Computed values

According to LAK, PbSi₅C₆ (space group P3m1, #156) has a calculated band gap of 0.76 eV.
At the rev-vdW-DF2 level, PbSnAsF (space group Amm2, #38) (in the unit cell of PbSnPF) shows a calculated band gap of 0.00 eV.
According to DFT-LDA, LiAgCl2 (space group I41/amd) has a calculated band gap of 1.38 eV.
At the HSE level, the titanium aluminum nitride Ti₄AlN₃ (space group P6₃/mmc, #194) shows a calculated band gap of 0.00 eV. In the lab, it shows a band gap of 0 eV (a metal, no gap).
According to PBEsol0, the lead hafnium titanium oxide Pb₂HfTiO₆ (space group P4/mmm, #123) (initialized in the P4/mmm phase) has a calculated band gap of 3.50 eV.
At the r²SCAN+rVV10 level, the lithium iron cobalt phosphide Li₂FeCoP₂ (space group P4̄m2, #115) ((001) biaxial strain, ε = +0.5%) shows a calculated band gap of 0.00 eV.
According to WC, PdCu₇In₄ intermetallic (space group P3̄m1, #164) (+1% uniaxial strain parallel to [112̄0]) has a calculated band gap of 0.00 eV.
At the PBE+D3(BJ) level, Pt₃Se₂Te₄ (space group C2/m, #12) (ordering with C2/m symmetry, 44% of pairs unlike) shows a calculated band gap of 0.00 eV.
According to GGA-PBE, the sodium copper oxide NaCu₃O₂ (space group R3̄m, #166) has a calculated band gap of 1.16 eV.
At the r²SCAN+rVV10 level, aluminium trichloride (space group C2/m, #12) (+2% biaxial (001) strain at constant perpendicular cell length) shows a calculated band gap of 5.78 eV.
According to GGA-PBEsol, mercury(II) sulfate (space group Pmn2₁, #31) has a calculated band gap of 1.47 eV. As measured, it has a band gap of 4.13 eV (298 K, UV-Vis-NIR transmittance).
According to HSE06@PBE, SnGe3Si2N8 (space group Pm) has a calculated band gap of 3.35 eV.
According to GGA-PBEsol, a two-dimensional (2D) nanosheet of GeSb₂S₄ (remark: doubtful: the gap is so narrow that the bands may be crossed or inverted) has a calculated band gap of 0.06 eV.
According to DFT-LDA, Ge4Se3Te (space group Pm) (-3.6% biaxial strain in the (001) plane) has a calculated band gap of 0.00 eV.
At the DFT-LDA level, the strontium zirconium titanium oxide Sr₂ZrTiO₆ (space group P4mm, #99) shows a calculated band gap of 1.87 eV.
According to GGA-PBE, AlIn3NSb3 (space group R3m) has a calculated band gap of 0.00 eV.
At the r²SCAN level, the barium copper oxide BaCu₂O₂ (space group I4₁/amd, #141) (-4.5% biaxial (100) strain at constant perpendicular cell length) shows a calculated band gap of 1.31 eV.
At the GGA-PBE level, InAlPAs (space group P3m1, #156) shows a calculated band gap of 1.06 eV.
According to HSE03, a two-dimensional (2D) nanosheet of stannous selenide (remark: doubtful: the k-points may have missed a band edge, or a crossing of bands) has a calculated band gap of 1.09 eV.
According to GGA-PBE, Ge2SeTe (space group R-3m) has a calculated band gap of 0.15 eV.
At the rev-vdW-DF2 level, the tantalum tungsten carbide TaWC (space group P3m1, #156) shows a calculated band gap of 0.00 eV.
According to GGA-PBEsol, GeBiSbSe₄ (space group I4̄m2, #119) (P = 8 GPa) has a calculated band gap of 0.00 eV.
At the optB88-vdW level, GeSi₅N₈ (space group I4̄, #82) ((100) biaxial strain, ε = +3%) shows a calculated band gap of 3.49 eV.
According to RPBE, Ru₃NiCuAl₃ intermetallic (space group Amm2, #38) (+1% biaxial (001) strain at constant perpendicular cell length) has a calculated band gap of 0.00 eV.
According to BLYP, the niobium hafnium oxide Nb₃HfO₈ (space group C222, #21) (in the unit cell of Nb₃TiO₈) has a calculated band gap of 0.00 eV.
According to r²SCAN, Ga₂B₃P₅ (space group Imm2, #44) (-2.4% uniaxial strain parallel to [001]) has a calculated band gap of 0.69 eV.
At the WC level, the magnesium manganese germanide MgMnGe (space group P4/nmm, #129) (-1.5% uniaxial strain parallel to [001]) shows a calculated band gap of 0.00 eV.
At the PW91 level, PbPtBr6 (space group R-3m) shows a calculated band gap of 1.10 eV.
According to HSE06@PBE, the indium aluminum oxide InAlO₃ (space group P6₃/mmc, #194) has a calculated band gap of 3.75 eV.
According to WC, trizinc diantimonide (space group Pn3̄m, #224) has a calculated band gap of 0.00 eV.
At the HSE level, TaNbP2 (space group Imm2) (+4.5% uniaxial strain along [010], other dimensions held) shows a calculated band gap of 0.00 eV.
At the GGA-PBEsol level, tantalum(IV) carbide (space group P3m1, #156) (P = 6 GPa) shows a calculated band gap of 0.00 eV.